Calculated properties

revTPSS predicts that antifluorite disodium oxide has a volume of 14.3 Å³ per atom. Experimentally, it has a volume of 14.25 Å³/atom (diffraction). DFT-PBE predicts that cubic V₂MnO₄ has a lattice constant a of 8.479 Å. Experimentally, it has a = 8.522 Å (cubic spinel, 298 K). revPBE+D3 predicts that Mn₃Si (trimanganese silicide) [Fm3̄m, cubic] has a volume of 10.7 Å³ per atom. When it is measured, the volume is 11.67 Å³/atom (diffraction). DD-r²SCANH gives BiCuOSe [P4/nmm] (on the r2SCAN structure) a theoretical least direct gap of 1.07 eV. LAK predicts that C15 Mo₂Zr has a lattice constant a of 7.695 Å. Experiment gives it a = 7.589 Å. r²SCAN+D3 predicts that Re₂P [Pnma, orthorhombic] has a bulk modulus of 326 GPa. Experimentally, it has a bulk modulus of 304 GPa (powder). RPBE predicts that TmPO₄ (thulium orthophosphate) [I4₁/amd, tetragonal] has a volume of 12.2 Å³ per atom. As measured, it has a volume of 11.62 Å³/atom (diffraction). SCAN predicts that K4Si23 [Pm-3n] has a formation energy of -0.02 eV per atom. revPBE+D3 gives RbTiO(PO4) [Pna21] a theoretical least direct gap of 3.13 eV. Experiment gives it an optical gap of 3.22 eV (along c, polarized transmission). optB88-vdW gives chalcopyrite copper gallium telluride [I4̄2d, tetragonal] a formation energy of -0.26 eV per atom. Experimentally, CuGaTe2 (I-42d) has a formation enthalpy of -0.4358 eV/atom. optB86b-vdW gives Sn₃HgCs₂Se₈ [P2₁2₁2₁, orthorhombic] a lattice constant a of 7.972 Å, a lattice constant b of 12.567 Å and a lattice constant c of 18.571 Å. Measurements on it find a = 7.92, b = 12.666, c = 18.538 Å (293 K, diffraction, on the paper's own axes). r²SCAN0 gives Eu2O2(SO4) [C2/c] a theoretical band gap of 4.42 eV.